DFT results

monoclinic Cs$_2$Cu$_3$VF$_{12}$ (C2/m, monoclinic) / PBE+U / atomic volume: 16.9 Å³/atom
tetragonal PtNiGeSi (P4mm, tetragonal), +4.5% biaxial strain in the (010) plane / DFT-PBE / atomic volume: 14.5 Å³/atom
ScInGa2Al2N6 (Cm), -0.5% biaxial strain in the (100) plane / MACE-MPA-0 (machine-learned potential) / atomic volume: 12.4 Å³/atom
PbSi7C8 (R3m) / DFT-PBEsol / atomic volume: 11.2 Å³/atom
orthorhombic In$_2$BSb$_3$ (Imm2, orthorhombic), +2.4% uniaxial strain along [001] / DFT-r2SCAN / atomic volume: 28.9 Å³/atom
monoclinic Cd$_2$Zr$_2$P$_3$Cl$_3$ (C2/m, monoclinic) / PET-OMAD-S+D3(BJ) (machine-learned potential) / atomic volume: 21.0 Å³/atom
orthorhombic TiAg$_3$Al$_8$ (C222, orthorhombic) / PET-OMat-S (machine-learned potential) / atomic volume: 18.4 Å³/atom
trigonal MgZn$_5$O$_6$ (P31m, trigonal), -2.25% biaxial strain in the (0001) plane / SevenNet-l3i5+D3(BJ) (machine-learned potential) / atomic volume: 11.8 Å³/atom
rhombohedral GaBAs$_2$ (R3m, rhombohedral), at 3 GPa / DFT-PBE / atomic volume: 18.2 Å³/atom
wurtzite cadmium sulfide (P6$_3$mc, hexagonal) / DFT-PBEsol / atomic volume: 24.6 Å³/atom; vs experiment: volume = 25.12 Å³/atom (diffraction)
ThCoGa4 (Cmcm), -1.5% uniaxial strain along [001] / PET-OMat-S (machine-learned potential) / atomic volume: 18.0 Å³/atom
cubic NiAg$_3$ (Pm-3m, cubic) / EAM (force field) / atomic volume: 15.9 Å³/atom
orthorhombic ordered GaAs$_{0.2}$Sb$_{0.8}$ (Imm2, orthorhombic) / SevenNet-0+D3(BJ) (machine-learned potential) / atomic volume: 27.4 Å³/atom
V4Zn5 (I4/mmm) / DFT-PBE / atomic volume: 13.8 Å³/atom; vs experiment: volume = 14.22 Å³/atom (diffraction)
trigonal GaAl$_2$N$_3$ (P3m1, trigonal) / PET-MAD-S 1.6 (machine-learned potential) / atomic volume: 10.8 Å³/atom
tetragonal BaPbTi$_2$O$_6$ (P4/mmm, tetragonal) / DFT-PBEsol / atomic volume: 12.3 Å³/atom
orthorhombic strontium zirconate (SrZrO$_3$) (Amm2, orthorhombic), at 1.5 GPa / DFT-PBEsol / atomic volume: 14.0 Å³/atom; vs experiment: SrZrO3 (Pnma) at ambient pressure: volume = 13.79 Å³/atom (diffraction)
monoclinic GaAlAsP (Cm, monoclinic), +1.5% uniaxial strain along [100] / DFT-r2SCAN / atomic volume: 21.8 Å³/atom
monoclinic TiNb$_5$ (P2/m, monoclinic) / PET-OMat-S (machine-learned potential) / atomic volume: 18.1 Å³/atom
D03 Fe$_3$Ni, at 6 GPa / CHGNet 0.3.0 (machine-learned potential) / atomic volume: 11.0 Å³/atom
trigonal GaB$_5$N$_5$P (P3m1, trigonal) / rev-vdW-DF2 / atomic volume: 9.3 Å³/atom
trigonal Co$_9$Cu$_5$ (P3m1, trigonal), -1.6% biaxial strain in the (0001) plane / DFT-PBEsol / atomic volume: 10.5 Å³/atom
tetragonal Ba$_2$CuO$_2$Te (P4/mmm, tetragonal), +1% uniaxial strain along [001] / DFT-PBE / atomic volume: 23.1 Å³/atom
trigonal Zn$_2$PCl (P3m1, trigonal) / PBEsol+D3(BJ) / atomic volume: 20.6 Å³/atom
tetragonal tantalum pentoxide (Ta$_2$O$_5$) (I4/mmm, tetragonal) / MS2 / atomic volume: 18.8 Å³/atom; vs experiment: Ta2O5 (Pmmm): volume = 12.73 Å³/atom (diffraction)
4H-silicon carbide (P6$_3$mc, hexagonal), +0.8% biaxial strain in the (11-20) plane / PET-OMAD-S (machine-learned potential) / atomic volume: 10.5 Å³/atom; vs experiment: unstrained SiC (R3m): volume = 10.33 Å³/atom (diffraction)
trigonal ordered InP$_{0.5}$As$_{0.5}$ (P3m1, trigonal) / PET-OMat-S+D3(BJ) (machine-learned potential) / atomic volume: 27.0 Å³/atom
Ni2SiO4 (Fd-3m), -1.2% biaxial strain in the (111) plane / rigid-ion Morse (force field) / atomic volume: 9.3 Å³/atom; vs experiment: unstrained Ni2SiO4 (Fd-3m): volume = 9.30 Å³/atom (296 K, diffraction)
trigonal Mn$_2$BiCl (P3m1, trigonal), at 6 GPa / PET-OMat-S (machine-learned potential) / atomic volume: 18.4 Å³/atom
tetragonal InSb$_2$AlN$_4$ (P-4m2, tetragonal) / DFT-PBEsol / atomic volume: 15.4 Å³/atom
orthorhombic ordered Mg$_{0.75}$Zn$_{0.25}$O (Pmm2, orthorhombic) / PET-OMat-S (machine-learned potential) / atomic volume: 11.5 Å³/atom
Ge4SSe3 (P4/mmm) / DFT (LDA) / atomic volume: 20.6 Å³/atom